Calculated properties

Task: estimate the DFT (PBE) result for monoclinic Na2CO3.
Answer: computed smallest direct gap 3.935 eV

Q: What does PBE0 give for wurtzite GaSb (No. 186) (at 0.5 GPa)?
A: The computed smallest direct gap is 1.064 eV.
When GaSb (P63mc) is measured, the band gap is 0.84 eV (nanostructure, monochromated valence EELS onset).

Task: estimate the HSE03 result for naquite (FeSi) (remark: doubtful: the step to a band edge, which was taken from another method's bands, may not hold here).
Answer: computed smallest direct gap 1.116 eV
As measured, FeSi (P213) has a smallest direct gap of 0.08 eV (single crystal, 4.2 K, infrared reflectivity and THz spectroscopy).

Task: estimate the DFT-LDA result for W3MoSe4Te4 (No. 8) (+0.8% biaxial strain in the (100) plane).
Answer: computed smallest direct gap 0.856 eV

Task: estimate the PBE0 result for Al3BN4 (No. 156).
Answer: computed smallest direct gap 6.748 eV

Q: What does DFT (PBE) give for a nanosheet of tin oxide SnO?
A: The computed smallest direct gap is 2.880 eV.

Task: estimate the GW (G₀W₀@PBE) result for zinc-blende AlP (+1.5% uniaxial strain along [001], other dimensions held).
Answer: computed smallest direct gap 4.168 eV
When unstrained AlP (zincblende, F-43m) is measured, the smallest direct gap is 3.63 eV (at zone centre, extrapolated to 0 K).

Q: What does DFT (PBE) give for the barium calcium oxide Ba4CaO5 (No. 139) (+1.6% biaxial strain in the (100) plane, other dimensions held)?
A: The computed smallest direct gap is 2.281 eV.

Task: estimate the RPBE result for NbF5 (I4/m).
Answer: computed smallest direct gap 4.479 eV

Q: What does DFT (PBEsol) give for rhombohedral CsGeBr3 (remark: doubtful)?
A: The computed smallest direct gap is 0.466 eV.

Q: What does DFT (PBE) give for h-ScN (No. 194) (started as wurtzite)?
A: The computed smallest direct gap is 1.161 eV.
Experimentally, ScN (rock-salt, Fm-3m) has a smallest direct gap of 2.1 eV.

Task: estimate the HSE06 hybrid DFT result for InSc3N4 (P4/mmm).
Answer: computed smallest direct gap 1.383 eV

Q: What does HSE06@PBE give for the cadmium zinc oxide CdZn2O3 (No. 8) (+3% uniaxial strain along [100])?
A: The computed smallest direct gap is 1.732 eV.

Task: estimate the HSE06@PBE result for Cd3S2Se (P3m1).
Answer: computed smallest direct gap 1.579 eV

Q: What does DFT-LDA give for Mo2SSe3 (No. 156)?
A: The computed smallest direct gap is 1.260 eV.

Q: What does HSEsol give for the indium gallium arsenide In2GaAs3 (No. 44)?
A: The computed smallest direct gap is 0.506 eV.

Q: What does HSEsol give for chalcopyrite CuInSe2 (No. 122) (+2.25% uniaxial strain along [110], other dimensions held)?
A: The computed smallest direct gap is 0.473 eV.
Measurements on unstrained CuInSe2 (chalcopyrite, I-42d) find a band gap of 1.04 eV (300 K).

Task: estimate the HSE06@PBE result for a sheet of CaPb3I8 (+1.5% biaxial strain in its plane).
Answer: computed smallest direct gap 3.773 eV

Task: estimate the HSE06 hybrid DFT result for wurtzite InN (-4.5% biaxial strain in the (10-10) plane).
Answer: computed smallest direct gap 0.730 eV
Measurements on unstrained InN (P63mc) find a band gap of 0.7 eV (300 K, direct).

Q: What does B3LYP give for the sodium tantalum niobium oxide Na2TaNbO6 (No. 225)?
A: The computed smallest direct gap is 3.543 eV.

Task: estimate the LDA (VWN) result for the lutetium gallium oxide LuGaO3 (No. 194).
Answer: computed smallest direct gap 2.729 eV

Task: estimate the HSE06@PBE result for Cd4HgS5 (P3m1) (P3m1 order with 20% unlike pairs).
Answer: computed smallest direct gap 1.468 eV

Task: estimate the HSE06@PBE result for alpha-cristobalite-like CO2 (P41212) (-3.6% biaxial strain in the (001) plane, other dimensions held).
Answer: computed smallest direct gap 9.263 eV

Task: estimate the DFT (PBE) result for GaAl2PAs2 (No. 156) (-3.6% biaxial strain in the (0001) plane).
Answer: computed smallest direct gap 1.585 eV